Task: estimate the SevenNet-0 (machine-learned potential) result for WIr$_{2}$Co (No. 40).
Answer: mean atomic volume 14 A^3/atom

Q: What does PET-OMat-S (machine-learned potential) give for Ru$_{4}$CoCu$_{3}$Al$_{8}$ (No. 38) (remark: without LO-TO splitting)?
A: The ω$_{max}$(Γ) is 394 1/cm.

Task: estimate the r²SCAN result for Tl$_{2}$Se$_{5}$ (No. 12).
Answer: effective mass of electrons 0.18 mₑ

Task: estimate the PET-MAD-S 1.6 (machine-learned potential) result for CaAgPb$_{2}$ (No. 129) (remark: without LO-TO splitting).
Answer: ω$_{max}$(Γ) 164 1/cm

Q: What does TPSS give for ScTiPbN (P-3m1) (on the lattice of ScTiSnN)?
A: The D(E) averaged from about 0.2 eV below to about 0.2 eV above E$_{F}$ is 0.445 states/eV per atom.

Task: estimate the r²SCAN result for barium aluminum tantalate (No. 225).
Answer: mean atomic volume 13 A^3/atom

Q: What does LDA give for C$_{6}$H$_{6}$S$_{6}$ (No. 14) (+2.4% uniaxial strain along [010], other dimensions held) (remark: doubtful: a control may not isolate what it is meant to, or may not be quite as described)?
A: The effective mass of electrons is 1.63 mₑ.

Q: What does r²SCAN give for body-centered cubic elemental silver (at 2 GPa)?
A: The calculated VBM–CBM gap is 0.0 eV.
Measurements on Ag (Fm-3m) at ambient pressure find a band gap of 0 eV (a metal, no gap).

Task: estimate the OFR2 result for Zr3C2N (Immm) (on the lattice of Ti3C2N).
Answer: D(E) averaged from about 0.2 eV below to about 0.2 eV above E$_{F}$ 0.189 states/eV per atom

Task: estimate the PBEsol result for Y$_{2}$Pt$_{5}$Si$_{2}$ (No. 123) (remark: without LO-TO splitting).
Answer: ω$_{max}$(Γ) 464 1/cm

Task: estimate the HSE06+D3(BJ) result for laitakarite (Bi4Se3) (R-3m) (+1.2% uniaxial strain along [11-20]).
Answer: energy difference ΔE with respect to the unstrained lattice 0.764 meV/atom and longitudinal stress in uniaxial tension (+) or compression (−) 0.705 GPa

Q: What does GFN1-xTB (tight binding) give for SC16 gallium(III) arsenide (+1.6% biaxial strain in the (001) plane)?
A: The mean atomic volume is 23 A^3/atom.
Experimentally, unstrained GaAs (F-43m) has a volume of 22.59 Å³/atom (diffraction).

Task: estimate the HSE06 result for LiAg$_{3}$Cd$_{2}$Ge$_{2}$S$_{4}$Se$_{4}$ (No. 5).
Answer: heat of formation -0.5 eV atom⁻¹

Task: estimate the PBEsol result for HfOs$_{4}$Zn$_{2}$Ge (No. 123).
Answer: heat of formation 0.0 eV atom⁻¹

Task: estimate the r2SCAN+rVV10 result for Ca$_{3}$Ti$_{2}$O$_{7}$ (No. 139) (remark: doubtful: it includes the strain energy of another functional's geometry).
Answer: heat of formation -3.5 eV atom⁻¹
When Ca3Ti2O7 (Cmc21) is measured, the formation enthalpy is -3950.5 kJ/mol (298 K).

Task: estimate the r2SCAN+rVV10+SOC result for C$_{4}$H$_{10}$F$_{4}$PbS$_{2}$ (No. 14).
Answer: mean atomic volume 10 A^3/atom